Calculated properties

| Crystal | Symmetry | System | Functional | Remark | Result | observed |
|---|---|---|---|---|---|---|
| IrSbTe | P2_13, No. 198 | element: Sb | r2SCAN+rVV10 | - | field gradient Vzz at Sb 31.00 10²¹ V/m²; asymmetry η of the gradient at Sb 0.00; quadrupole coupling of ¹²¹Sb 407.1 MHz; frequency of ¹²¹Sb's highest NQR line 122.1 MHz | - |
| Ba2TaO3N | Cmcm, No. 63 | - | r2SCAN | - | electronic permittivity by r2SCAN 5.32 | - |
| NiVCl6 | P-31m, No. 162 | - | r2SCAN+U | the magnetic order is undecided | largest atomic moment 1.66 μB; magnetisation 0.17 T; lead of parallel spins over the best other order 0.0 meV per magnetic atom | - |
| CeLuNp2O6 | P1, No. 1 | - | r2SCAN | - | formation energy -3.52 eV/atom | - |
| Ta4MoC5 | I4/m, No. 87 | - | r2SCAN | - | formation energy -0.53 eV/atom | - |
| Nb2IrAl3 | P6_3/mmc, No. 194 | - | r2SCAN | - | net magnetic moment 0.00 μB/atom | - |
| Ba2EuBiO6 | R-3, No. 148 | - | r2SCAN | - | density 7.47 g/cm³; energy above competing phases -95 meV/atom; cohesive energy 5.03 eV/atom | - |
| SrFe2O4 | Ama2, No. 40 | - | r2SCAN+U | - | formation energy -2.13 eV/atom | - |
| N2S3Br | P-1, No. 2 | - | r2SCAN+D4 | - | net magnetic moment 0.00 μB/atom | - |
| NiCu2 | I4/mmm | - | r2SCAN | - | shear modulus 66 GPa; Young's modulus 177 GPa | - |
| Tm2Ag5In | R-3m, No. 166 | - | PBE | - | density 10.01 g/cm³; energy above competing phases 31 meV/atom; states at Fermi level 0.55 per eV per atom | - |
| Mn2Mo3O8 | R3m | - | a learned potential, on a structure that the potential relaxed and DFT didn't | - | volume by a learned potential, on a structure that it relaxed and DFT didn't 11.73 Å³ per atom; formation energy by a learned potential, on a structure that it relaxed and DFT didn't -2.007 eV per atom; energy above rivals by a learned potential, on a structure that it relaxed and DFT didn't 94 meV per atom | Mn2Mo3O8 (P63mc): volume 11.48 Å³/atom (293 K, diffraction) |
| LaTeCl | P4/nmm | - | r2SCAN+rVV10 | - | volume 28.4 Å³/atom | - |
| CaTiN2 | R-3m, No. 166 | - | r2SCAN | - | volume 11.5 Å³/atom | CaTiN2 (Pmmn): volume 13.41 Å³/atom (293 K, diffraction) |
| Gd4Ag9In3 | I4/mmm, No. 139 | - | r2SCAN | - | shear modulus 25.6 GPa; Young's modulus 69 GPa | - |
| AcCuMgSe3 | Cmcm, No. 63 | - | HSE06 | - | theoretical least direct gap 2.30 eV; density 6.66 g/cm³; energy above competing phases 6 meV/atom | - |
| BaHgS2 | Pmc2_1, No. 26 | - | r2SCAN+rVV10 | - | density 5.91 g/cm³; energy above competing phases 19 meV/atom; cohesive energy 3.66 eV/atom | density 5.92 g/cm³ (measured density) |
| arsenic(III) fluoride | Pnma, No. 62 | - | r2SCAN+D4 | - | volume 15.8 Å³/atom | - |
| RbMn3O6 | C2/c, No. 15 | - | r2SCAN+rVV10 | - | shear modulus 30 GPa; Young's modulus 78 GPa | - |
| Rb3As2Cl9 | P-3m1 | - | r2SCAN+rVV10 | - | net magnetic moment 0.00 μB/atom | - |
| CuBe2BS4 | Pmn2_1, No. 31 | - | PBE | - | formation energy -0.71 eV/atom | - |
| tetragonal yttrium tantalate | I4_1/a, No. 88 | - | HSE06 | - | theoretical least direct gap 6.41 eV; density 7.52 g/cm³; energy above competing phases 21 meV/atom | YTaO4 (C2/c): optical gap 5.0 eV (single crystal, absorption edge from Tauc plots of polarized transmittance); YTaO4 (phase not stated): density 7.5 g/cm³ (Nb-activated phosphor) |
| KMo2S4 | P-1 | - | r2SCAN+rVV10 | - | formation energy -1.07 eV/atom | - |
| YScGe | I4/mmm, No. 139 | - | r2SCAN | - | largest atomic moment 0.25 μB; magnetisation 0.14 T; size of the spin polarisation at Fermi level 53 %; lead of parallel spins over the best other order 26 meV per magnetic atom | - |